[r2SCAN] CdSiP2 (I-42d), +1.5% biaxial strain in the (001) plane: directionally averaged hole effective mass (harmonic mean) = 0.287 mₑ, energy relative to the unstrained structure = 2.976 meV/atom, average in-plane stress (tensile positive) = 1.469 GPa; vs lab value: unstrained CdSiP2 (chalcopyrite, I-42d): hole mass 0.7 m_e
[PET-OMAD-S (machine-learned potential)] Cu2Sr2SiGe3 (Amm2, #38): bulk modulus = 66 GPa
[PBEsol] Mg2Ta3O8 (magnesium tantalum oxide) (C2/m, #12) (remark: doubtful: a missing or small moment may come from starting with too little spin, or none): average DOS within approximately ±0.4 eV of the Fermi level = 0.262 states/eV per atom
[r2SCAN] La-Pd-Cu-Ga compound La2Pd3CuGa4 (P-4m2, #115): ΔH_f = -0.78 eV per atom
[PBEsol] T′-La2CuO4 (I4/mmm), +1.6% biaxial strain in the (100) plane, other dimensions held: average DOS within approximately ±0.2 eV of the Fermi level = 0.120 states/eV per atom, energy relative to the unstrained structure = 5.836 meV/atom, average in-plane stress (tensile positive) = 4.454 GPa
[PET-OMat-S (machine-learned potential)] Ge4SiC5 (R3m, #160) (remark: doubtful: it includes the strain energy of another functional's geometry): ΔH_f = 0.78 eV per atom
[HSE06+D3(BJ)] C3HClO3 (P21/c): calculated band gap E_g = 5.82 eV
[GW (G0W0@HSE06)] GeCl3 (R-3, #148), external pressure of 4 GPa (remark: doubtful: the result may owe much to the strain of another method's geometry): spectral reflectance at 589 nm = 8.130 %, refractive index at 589 nm = 1.798, refractive index at 193 nm = 2.147, k at 193 nm = 0.000
[PBEsol] Ca4Bi2O (calcium bismuth oxide) (I4/mmm, #139), strained +2.4% in shear between [001] and [100]: directionally averaged hole effective mass (harmonic mean) = 0.188 mₑ, energy relative to the unstrained structure = 1.128 meV/atom, shear stress σ_s = 0.581 GPa
[r2SCAN] Cr5PtPdNi3 (Amm2) (remark: doubtful): volume per atom = 12.9 A^3/atom
[HSE06] CsRb3Gd4Te8 (cesium rubidium gadolinium telluride) (R-3m, #166): lowest optical phonon frequency at Γ (imaginary shown as negative) = 41.90 cm^-1
[r2SCAN] Re-Cr compound ReCr5 (Cmmm, #65): average DOS within approximately ±0.2 eV of the Fermi level = 0.840 states/eV per atom
[r²SCAN+D3(BJ)] tetragonal CHN (I4mm), at 1 GPa (remark: doubtful): CBM effective mass = 1.56 mₑ
[r2SCAN] IrGa2 (Fm-3m): average DOS within approximately ±0.2 eV of the Fermi level = 0.413 states/eV per atom, average electron speed at the Fermi level = 9.029 10⁵ m/s
[HSE12] Pd2Ba2SeS3 (C2, #5): calculated band gap E_g = 1.68 eV
[DSH] NaRa2ReO6 (sodium radium rhenium oxide) (Fm-3m, #225): calculated band gap E_g = 4.22 eV
[WC] HfTiZr2O2 (hafnium titanium zirconium oxide) (P1, #1): average DOS within approximately ±0.4 eV of the Fermi level = 0.390 states/eV per atom
[HSE06+D3] C8H4As2 (P2_1/c, #14), external pressure of 4 GPa: calculated band gap E_g = 1.36 eV
[PET-OMat-S (machine-learned potential)] Ba-Mg-Zn-In compound Ba6MgZn2In3 (Immm, #71): lowest optical phonon frequency at Γ (imaginary shown as negative) = 26.27 cm^-1
[PBEsol+DMFT] MnLaSbO6 (P312, #149), external pressure of 6 GPa: largest lasting magnetic moment of any d shell in the paramagnetic regime = 2.950 Bohr magnetons, largest equal-time local magnetic moment of any d shell = 3.152 Bohr magnetons
[PBEsol] LuYC3N6 (R3, #146), at the lattice parameters of LuScC3N6: strong-absorption edge at α = 10 × 10⁴ cm⁻¹ = 3.746 eV, spectral reflectance at 589 nm = 15.10 %, refractive index at 589 nm = 2.271, k at 589 nm = 0.000, refractive index at 193 nm = 1.741, k at 193 nm = 1.123
[PBEsol] TiPtGeSi (P4mm, #99): second-order elastic constant C13 = 127.8 GPa, second-order elastic constant C33 = 295.5 GPa, second-order elastic constant C44 = 79.57 GPa, ν (Hill average) = 0.360
[r2SCAN] Hf-Ru compound Hf7Ru (I4/mmm, #139): average DOS within approximately ±0.2 eV of the Fermi level = 1.286 states/eV per atom
[PBEsol] Ca-Mn-Bi compound CaMn2Bi2 (P-3m1, #164) (remark: not the ground state): calculated band gap E_g = 0.00 eV
[r²SCAN+D3(BJ)] Sn3SeS3Te2 (P3m1, #156): volumetric mass density = 5.476 g/cm³, ⟨d_NN⟩ = 2.703 Å, length of lattice vector a = 3.827 Å, unit cell dimension c = 18.80 Å, average of the 6 shortest interatomic distances from the Sn site = 2.728 Å
[PBEsol] TiVB6 (titanium vanadium boride) (Cm, #8): ΔH_f = -0.57 eV per atom
[PET-OMat-S (machine-learned potential)] Fe2Co7Pt3 (Cm), -2% biaxial strain in the (001) plane: energy relative to the unstrained structure = 8.544 meV/atom, average in-plane stress (tensile positive) = -5.897 GPa
[MACE-MPA-0 (machine-learned potential)] BaLa2SnO6 (R-3) (remark: without LO-TO splitting): highest-frequency Γ mode without LO–TO splitting = 559 cm^-1
[rVV10] C8H5ClN4 (P-1, #2), ε_biax = +1% in the (001) plane: volume per atom = 11.1 A^3/atom; vs lab value: unstrained C8H5ClN4 (P-1): volume 11.48 Å³/atom (187 K, diffraction)
[HSE06+D3(BJ)] C2H6Br2SSe (P2_1/c, #14), external pressure of 1.5 GPa: calculated E_g (direct) = 3.400 eV
[r2SCAN] Ba3Si2Ge2 (Immm, #71): volume per atom = 29.4 A^3/atom
[PBEsol] ZnMoF6 (zinc molybdenum fluoride) (I4/mmm, #139): volume per atom = 15.6 A^3/atom